First-principles data

Mg$_{2}$PN$_{3}$ (#36) by r²SCAN → lattice constant a 9.711 Å, lattice constant b 5.645 Å, lattice constant c 4.692 Å [measured: a = 9.705 Å (powder X-ray diffraction, on the paper's own axes)]
Mn$_{2}$ZrB$_{2}$ (#139) by r²SCAN → lattice constant a 3.445 Å, lattice constant c 9.232 Å, density 6.749 g/cm³, mean distance to the nearest neighbour 2.154 Å, shortest distance between two atoms 1.881 Å
CuCs$_{3}$F$_{6}$ (#2) by GGA-PBEsol → lattice constant a 6.438 Å, lattice constant b 6.456 Å, lattice constant c 6.627 Å
ordered CaZn$_{2}$Ge$_{0.5}$Si$_{1.5}$ (#115) by r²SCAN → lattice constant a 4.187 Å, lattice constant c 10.43 Å
TaV5C6 (C2/m) by r²SCAN → lattice constant a 5.158 Å, lattice constant b 8.936 Å, lattice constant c 5.151 Å
Ca$_{2}$NH (#227) by HSE → lattice constant a 10.07 Å, density 2.473 g/cm³, mean distance to the nearest neighbour 2.462 Å, shortest distance between two atoms 2.400 Å [measured: a = 10.138 Å (295 K, X-ray powder diffraction)]
MoW$_{3}$V$_{3}$ (#2), Re substitutional on Mo, 1 in 4 by r²SCAN → lattice constant a 5.133 Å, lattice constant b 6.704 Å, lattice constant c 6.711 Å, mean distance from the doped site to its 8 nearest neighbours 2.666 Å, change in volume per atom -0.272 %
ordered InP$_{0.5}$As$_{0.5}$ (#31), Ge substitutional on In (next to 4 As), 1 in 16 by r²SCAN → lattice constant a 4.237 Å, lattice constant b 17.11 Å, lattice constant c 5.961 Å, mean distance from the doped site to its 4 nearest neighbours 2.515 Å, change in volume per atom -0.265 %
Ni$_{3}$Mg$_{2}$O$_{8}$ (#12) by r²SCAN → lattice constant a 9.934 Å, lattice constant b 5.586 Å, lattice constant c 4.745 Å
Ge$_{2}$As$_{2}$Te$_{5}$ (#164), Au substitutional on Ge, 1 in 8 by r2SCAN+rVV10 → lattice constant a 4.102 Å, lattice constant c 16.59 Å, mean distance from the doped site to its 6 nearest neighbours 2.908 Å, change in volume per atom -2.252 %
Mo5Ge3C (P63/mcm) by r²SCAN → lattice constant a 7.416 Å, lattice constant c 5.301 Å
KAlS2 (C2), Zn substituting for Al (site 2 of 2), 1 in 8 by r²SCAN → lattice constant a 11.96 Å, lattice constant b 7.103 Å, lattice constant c 5.827 Å, mean distance from the doped site to its 4 nearest neighbours 2.311 Å, change in volume per atom -0.274 %
PdTe2 (P-3m1), S substituting for Te, 1 in 36 by r²SCAN (remark: doubtful: the k-mesh, or the interpolation on it, may be too coarse) → lattice constant a 4.063 Å, lattice constant c 5.206 Å
YLaO$_{2}$ (#166) by r²SCAN → lattice constant a 3.856 Å, lattice constant c 19.51 Å, density 5.152 g/cm³, mean distance to the nearest neighbour 2.248 Å, shortest distance between two atoms 2.173 Å
NbTlOF$_{4}$ (#5), Zr substitutional on Nb, 1 in 4 by GGA-PBEsol → lattice constant a 11.87 Å, lattice constant b 3.952 Å, lattice constant c 7.579 Å, mean distance from the doped site to its 6 nearest neighbours 2.043 Å, change in volume per atom -4.146 %
GaPdMg (#62) by r²SCAN → lattice constant a 5.850 Å, lattice constant b 4.176 Å, lattice constant c 8.079 Å, density 6.746 g/cm³, mean distance to the nearest neighbour 2.598 Å, shortest distance between two atoms 2.525 Å
ordered Bi$_{2}$Se$_{0.5}$S$_{0.5}$ (#164), Te substitutional on Se, 1 in 6 by r²SCAN → lattice constant a 4.216 Å, lattice constant c 24.29 Å, mean distance from the doped site to its 3 nearest neighbours 3.173 Å, change in volume per atom 1.269 %
SnHoMg (#139) by GGA-PBEsol → lattice constant a 4.371 Å, lattice constant c 15.92 Å, density 6.725 g/cm³, mean distance to the nearest neighbour 3.078 Å, shortest distance between two atoms 3.049 Å [measured: a = 4.358, c = 15.784 Å (powder X-ray diffraction)]
FeNaFr$_{2}$Cl$_{6}$ (#225), Ti substitutional on Fe, 1 in 4 by r²SCAN → lattice constant a 10.46 Å, mean distance from the doped site to its 6 nearest neighbours 2.370 Å, change in volume per atom 0.399 %
FeNiB (Pnma) by GGA-PBEsol → lattice constant a 5.393 Å, lattice constant b 3.112 Å, lattice constant c 6.278 Å
MoP$_{2}$ (#36) by r²SCAN → lattice constant a 3.162 Å, lattice constant b 11.20 Å, lattice constant c 5.002 Å, density 5.923 g/cm³, mean distance to the nearest neighbour 2.267 Å, shortest distance between two atoms 2.160 Å [measured: a = 3.13, b = 11.12 Å (single crystal, single-crystal X-ray diffraction, on the paper's own axes)]
Ag$_{5}$MgCa$_{4}$ (#123), Sc substitutional on Ca (8-fold site), 1 in 16 by r²SCAN → lattice constant a 3.590 Å, lattice constant c 18.14 Å, mean distance from the doped site to its 8 nearest neighbours 2.944 Å, change in volume per atom -1.147 %
MnAlSi (P4/nmm), In substituting for Al, 1 in 8 by r²SCAN → lattice constant a 3.808 Å, lattice constant c 5.888 Å, mean distance from the doped site to its 9 nearest neighbours 2.730 Å, change in volume per atom 2.151 %
chalcopyrite AlCuSe$_{2}$ (#122), Ir substitutional on Al, 1 in 10 by r²SCAN → lattice constant a 5.591 Å, lattice constant c 11.05 Å, mean distance from the doped site to its 4 nearest neighbours 2.433 Å, change in volume per atom -0.036 %
stannite SnZnCu$_{2}$Se$_{4}$, Sc substitutional on Cu, 1 in 10 by r²SCAN → lattice constant a 5.748 Å, lattice constant c 11.52 Å, mean distance from the doped site to its 4 nearest neighbours 2.582 Å, change in volume per atom 2.950 %
Au$_{9}$Ti (#12) by r²SCAN → lattice constant a 9.146 Å, lattice constant b 4.065 Å, lattice constant c 9.334 Å, density 17.43 g/cm³, mean distance to the nearest neighbour 2.847 Å, β of the conventional cell 91.73 °
Li2HgSiSe4 (Pmn21) by GGA-PBEsol → lattice constant a 8.015 Å, lattice constant b 7.081 Å, lattice constant c 6.697 Å, density 4.879 g/cm³, mean distance to the nearest neighbour 2.378 Å, mean distance from Li to its 4 nearest neighbours 2.516 Å
LaO$_{2}$ (#71), Ba substitutional on La, 1 in 10 by GGA-PBEsol → lattice constant a 3.761 Å, lattice constant b 4.374 Å, lattice constant c 12.01 Å, mean distance from the doped site to its 8 nearest neighbours 2.681 Å, change in volume per atom 2.245 %
NiEuSi$_{2}$ (#63) by GGA-PBEsol (remark: not the ground state) → lattice constant a 4.081 Å, lattice constant b 16.30 Å, lattice constant c 3.994 Å
ZnCu$_{2}$GeS$_{2}$Te$_{2}$ (#5) by r²SCAN → lattice constant a 12.54 Å, lattice constant b 5.652 Å, lattice constant c 5.648 Å
GeBi$_{2}$Te$_{4}$ (#166), Y substitutional on Bi, 25% Y by r2SCAN+rVV10 → lattice constant a 4.328 Å, mean distance from the doped site to its 6 nearest neighbours 3.087 Å, change in volume per atom -0.469 %
L12 Pt3In (Pm-3m), Mo substituting for In, 1 in 8 by r²SCAN → lattice constant a 4.004 Å, mean distance from the doped site to its 12 nearest neighbours 2.759 Å, change in volume per atom -0.747 %